Simulation summary

rhombohedral H4GeNBr3 in R3, No. 146; rev-vdW-DF2 (remark: doubtful: it relaxed to a cell whose proportions differ from the given one's by over 8%); formation energy from the elements: -0.7 eV per atom
orthorhombic N in Cmcm, No. 63, external pressure of 3 GPa; PBEsol+D3(BJ); average volume per atom: 14 Å3/atom
hexagonal Ni3AuIn2 in P6/mmm, No. 191; PET-OMat-S (machine-learned potential); average volume per atom: 17 Å3/atom
Mg4SnO5 in I4; MACE-MPA-0 (machine-learned potential); lowest zone-centre optic mode frequency (negative when imaginary): 137.8 cm⁻¹
tetragonal MnFeCoNi in I-4m2, No. 119, external pressure of 6 GPa; LDA; net spin moment: 0.8 Bohr magnetons per atom [expt.: MnFeCoNi (fcc, Fm-3m) at ambient pressure: saturation moment per atom = 0.19 μB (as-cast, not at 0 K)]
triclinic Al2TeSe2 in P1, No. 1, using the Ga2TeSe2 cell parameters; HSE06; calculated band-gap energy: 3.0 eV
AgBiF4 in Pmn21; PBEsol; lowest zone-centre optic mode frequency (negative when imaginary): 34.98 cm⁻¹; average ε∞: 3.631; mean long-wavelength refractive index: 1.905
IrRhZnAl in P-43m; r2SCAN; average volume per atom: 13 Å3/atom
orthorhombic RhAlCu2 in Pmm2, No. 25, under biaxial strain of -1% in the (001) plane; LAK; D(E) averaged from about 0.2 eV below to about 0.2 eV above EF: 0.377 states/eV per atom
tetragonal Ag2Li2TiS4 in I-42m, No. 121, +2% strain applied along the [001] axis; PBEsol; average volume per atom: 20 Å3/atom
LiCdI3 in C2/m; r²SCAN+rVV10; calculated lowest direct band-gap energy E_dir: 3.000 eV
AsO2 in Pmna, at 4.5 GPa; r²SCAN+D3(BJ); average volume per atom: 12 Å3/atom [expt.: AsO2 (Pnma) at ambient pressure: volume = 13.63 Å³/atom (diffraction)]
zinc-blende BeTe, -1.2% strain applied along the [110] axis; M08-SO; calculated band-gap energy: 4.2 eV [expt.: unstrained BeTe (F-43m): band gap = 2.8 eV]
rhombohedral K2CdSnI6 in R3, No. 146; evGW0@r²SCAN; calculated lowest direct band-gap energy E_dir: 3.070 eV
Ag2Sn3 in P63/mmc; LDA; D(E) averaged from about 0.2 eV below to about 0.2 eV above EF: 0.440 states/eV per atom
Cu2BiScSe4 in Amm2; PET-OMat-S+D3(BJ) (machine-learned potential); average volume per atom: 24 Å3/atom